| Crystal | Space group | System | Theory | Remark | Result | expt. |
|---|---|---|---|---|---|---|
| Cu3AsS4 | P-43m, No. 215 | Cl_S, site fraction 1/16 | r²SCAN | - | lattice parameter along the a axis 5.279 Å; average bond length at the dopant site (4 nearest neighbors) 2.540 Å; ΔV/V (per-atom volumes) 1.254 % | - |
| ZrSnSe4 | Pmn2_1, No. 31 | Ta_Zr, site fraction 1/4 | r²SCAN+D3(BJ) | - | lattice parameter along the a axis 3.764 Å; b-axis lattice constant 6.699 Å; average bond length at the dopant site (6 nearest neighbors) 2.606 Å; ΔV/V (per-atom volumes) -0.791 % | - |
| Sr2CuS2O | Immm, No. 71 | - | r²SCAN | - | mass per unit volume 4.321 g/cc; average nearest-neighbor distance 2.368 Å; lattice parameter along the a axis 3.908 Å; b-axis lattice constant 4.399 Å; unit cell dimension c 14.26 Å; mean nearest-neighbour distance of O 2.199 Å | - |
| lead selenide | C2/m, No. 12 | - | LDA | - | average volume per atom 28.9 Å3/atom | PbSe (Fm-3m): volume 28.45 Å³/atom (120 K, diffraction) |
| Sc2PTe2 | - | Cl_Te in a sheet, Cl doping level: 12.5% | r²SCAN | - | workfunction 5.70 eV | - |
| Mg4PdZn2 | - | (0001) slab, roughly 7 angstroms thick, using the ordered phase's crystallographic axes, outermost magnesium atoms replaced by cadmium | HSE06 | - | workfunction 4.04 eV | - |
| MgCd4Te5 | R3m | - | MACE-MPA-0+D3(BJ) (machine-learned potential) | - | incompressibility 38 GPa | - |
| Au2Sb | P6_3/mmc, No. 194 | (0001) surface plane, 4.3 Å thick | TM | doubtful | mean density of states in a window of roughly ±0.2 eV centred on E_F 0.644 states/eV per atom | - |
| AgCuZn2 | I-4m2, No. 119 | neutral Cu_Ag, 36-atom cell, μ_i = μ_i(pure element) | HSE06 | doubtful: it includes the strain energy of another functional's geometry | E_form -0.24 eV | - |
| SrPdTe | P-6m2, No. 187 | (11-20) surface plane, 6.9 Å thick | r²SCAN | - | electron affinity 3.29 eV | - |
| NbNiCuAl | F-43m | (110) surface, 10.6 Å film | MGGAC | - | workfunction 4.75 eV | - |
| LaNiAs2 | P4/nmm, No. 129 | (1 0 0) surface plane, 4.0 Å thick | PET-OMat-S (machine-learned potential) | - | surface formation energy 0.73 J/m² | - |
| FeRhSe2 | P-4m2, No. 115 | freestanding sheet, 1 monolayer | LDA | - | mean density of states in a window of roughly ±0.2 eV centred on E_F 0.430 states/eV per atom | - |
| Ag5Cu2 | R-3m, No. 166 | (11-20) surface plane, 5.6 Å thick | PBEsol | - | mean density of states in a window of roughly ±0.2 eV centred on E_F 0.328 states/eV per atom | - |
| Cu5Ge | C2/m | (100) surface, 7.6 Å film | r²SCAN+SOC | doubtful | mean density of states in a window of roughly ±0.2 eV centred on E_F 0.256 states/eV per atom | - |
| Ni2Mo3O8 | P6_3mc, No. 186 | Bi_Ni (6-fold site), site fraction 1/4 | r²SCAN | doubtful: the cells may differ in a second way, such as a distortion that only some of them made, so their differences needn't come from the stated change | maximum local spin moment 1.657 μB | - |
| CdZn5S2Se4 | P1 | In substituting for Zn (site 5 of 5), 1 in 10 | MS-PBEl | doubtful: it includes the strain energy of another functional's geometry | ΔE_sub 1.36 eV | - |
| zinc metasilicate | Pnma, No. 62 | - | SevenNet-0 (machine-learned potential) | - | E_form -2.02 eV/atom | ZnSiO3 (phase not stated): formation enthalpy -1232 kJ/mol (298 K) |
| ThFeH6 | R-3m, No. 166 | neutral v_Th, 32-atom host supercell | HSE06 | - | calculated widest DOS gap near the Fermi level E_F 2.569 eV; calculated E_gap (HOMO-LUMO) 2.569 eV | - |
| Ta3Mn | P4/mmm, No. 123 | Hf_Ta (13-fold site), site fraction 1/24 | r²SCAN | - | mean density of states in a window of roughly ±0.4 eV centred on E_F 0.684 states/eV per atom | - |
| Sr2MgAu4Ge3 | P-4m2, No. 115 | neutral O_i, 30-atom host supercell | N12 | - | mean density of states in a window of roughly ±0.4 eV centred on E_F 0.386 states/eV per atom | - |
| YMnC2 | P6_3/mmc, No. 194 | - | r²SCAN | doubtful: it includes the strain energy of another functional's geometry | E_form -0.36 eV/atom | - |
| CsSiTe3 | Cc, No. 9 | I_Te (site 2 of 6), site fraction 1/24 | r²SCAN | - | total magnetization of the cell 1 μB; maximum local spin moment 0.241 μB | - |
| X1-LSO | - | Ni_Si, site fraction 1/4 | DD-r²SCANH | doubtful | calculated widest DOS gap near the Fermi level E_F 2.609 eV | undoped Lu2SiO5 (C2/c): optical gap 6.6 eV (8 K) |